DFT results

HSE06 gives VNbC [P2_1/m, No. 11] (remark: without LO-TO splitting) a highest zone-center phonon frequency of 698 cm-1.

BEEF-vdW gives LaFBrI [R3m] a lowest optical phonon at the zone centre (negative if imaginary) of 68.55 cm⁻¹.

PBEsol gives Al3ZnFeMn [I4/mmm, No. 139] a lowest optical phonon at the zone centre (negative if imaginary) of 91.21 cm⁻¹.

MACE-MPA-0 (machine-learned potential) gives VTa2SiC4 [P3m1, No. 156] a bulk modulus of 192 GPa.

r²SCAN gives Ce3Tl3Se2STe3 [Cm] (remark: doubtful: the cell isn't fully relaxed) a largest spin moment on one atom of 1.009 μB.

r2SCAN+D3(BJ) predicts that Sn3GeS2Se6 [P3m1, No. 156] (remark: without LO-TO splitting) has a highest zone-center phonon frequency of 333 cm-1.

r²SCAN gives Al4NiRu3 [Pmmm, No. 47] a formation energy of -0.8 eV/atom.

MACE-MPA-0 (machine-learned potential) gives zirconium sulfocarbide MAX phase [P6_3/mmc, No. 194] a volume of 16 Å³/atom. In experiments on it, the volume is 15.12 Å³/atom (diffraction).

PET-OMat-S (machine-learned potential) gives Ru6MoTi [P4/mmm, No. 123] a bulk modulus of 251 GPa.

r²SCAN predicts that NiSrBr6 [R-3m, No. 166] (remark: without LO-TO splitting) has a highest zone-center phonon frequency of 264 cm-1.

r²SCAN gives AlNi2Ca [R-3m, No. 166] (cell parameters taken from CaNi2Ga) a resistivity times mean free path, ρλ (in the basal plane) of 7.701 10⁻¹⁶ Ω m² and a resistivity times mean free path, ρλ (along c) of 33.49 10⁻¹⁶ Ω m².

r²SCAN predicts that ZnZr2Si2 [C2/c, No. 15] has a formation energy of -0.8 eV/atom.